DFT results

| crystal | space group | case | theory | result | measured |
|---|---|---|---|---|---|
| GaAl2BP4 | Pmm2, No. 25 | under 1.5 GPa | GFN1-xTB (tight binding) | volume 18.8 Å³ per atom | - |
| BaAlGeF | P4/nmm, No. 129 | - | DFT (LDA) | formation energy -1.82 eV per atom | - |
| CdVO3 | Cmcm, No. 63 | - | DFT (r2SCAN) | volume 16.2 Å³ per atom | CdVO3 (Pnma): volume 13.39 Å³/atom (diffraction) |
| ZrSeTe | C2/m, No. 12 | - | BEEF-vdW | density of states within about 0.2 eV of the Fermi level 0.138 states/eV per atom | - |